{"formula": "trigonal ordered Cd0.8Hg0.2S", "sg": "P3m1", "xc": "PET-OMAD-S (machine-learned potential)", "formation energy [eV/atom]": -0.54}
{"formula": "HfGe5N8", "sg": "I-4", "xc": "PET-OMat-S (machine-learned potential)", "lowest optical phonon at the zone centre (negative if imaginary) [cm⁻¹]": 56.85}
{"formula": "ScGa2AlO6", "sg": "R3", "case": "+1% uniaxial strain along [11-20]", "xc": "DFT-LDA", "computed band gap [eV]": 3.64}
{"formula": "monoclinic B4Fe3Ni", "sg": "Pm", "xc": "SevenNet-0 (machine-learned potential)", "lowest optical phonon at the zone centre (negative if imaginary) [cm⁻¹]": 136.2}
{"formula": "WC-type HfS", "sg": "P-6m2", "xc": "r2SCAN meta-GGA", "remark": "doubtful", "density of states within about 0.2 eV of the Fermi level [states/eV per atom]": 0.061}
{"formula": "hexagonal BaS3V", "xc": "r2SCAN meta-GGA", "formation energy [eV/atom]": -1.66}
{"formula": "tetragonal AlB3N4", "sg": "P-4m2", "case": "-3% biaxial strain in the (110) plane", "xc": "DFT (PBE)", "hole mass (harmonic mean over directions) [m_e]": 0.805, "energy relative to the unstrained cell [meV/atom]": 28.09, "mean in-plane stress, positive in tension [GPa]": -21.43}
{"formula": "tetragonal AgAs2Mn2Pd", "sg": "P-4m2", "xc": "SevenNet-l3i5 (machine-learned potential)", "remark": "not the ground state", "bulk modulus [GPa]": 89}
{"formula": "NTi", "case": "-1% uniaxial strain along [110]", "xc": "GFN1-xTB (tight binding)", "lowest optical phonon at the zone centre (negative if imaginary) [cm⁻¹]": 281.2}
{"formula": "SnZnO2", "sg": "P3m1", "case": "at 10 GPa", "xc": "DFT-LDA", "remark": "doubtful: so small a gap may close between the k-points", "computed band gap [eV]": 0.09}
{"formula": "rhombohedral ordered Cd0.5Zn0.5SnO3", "sg": "R3", "xc": "SevenNet-l3i5 (machine-learned potential)", "bulk modulus [GPa]": 130}
{"formula": "tetragonal BiINaNd", "sg": "P4/mmm", "xc": "MACE-MPA-0 (machine-learned potential)", "volume [Å³/atom]": 34.8}
{"formula": "delta-Ga3Ni5", "measured": "volume = 11.92 Å³/atom (diffraction)", "xc": "DFT (PBE)", "volume [Å³/atom]": 12.0}
{"formula": "SnC", "sg": "P63mc", "xc": "HSE06@PBE", "computed band gap [eV]": 1.48}
{"formula": "LuCrO3", "sg": "Pnma", "case": "+3% biaxial strain in the (001) plane", "xc": "DFT (PBEsol)", "remark": "not the ground state", "longest distance from Lu to its first shell of neighbours [Å]": 2.694, "strain normal to the (001) plane [%]": -2.811}
{"formula": "trigonal C3GeSnTi3", "sg": "P3m1", "xc": "r2SCAN meta-GGA", "density of states within about 0.2 eV of the Fermi level [states/eV per atom]": 0.523}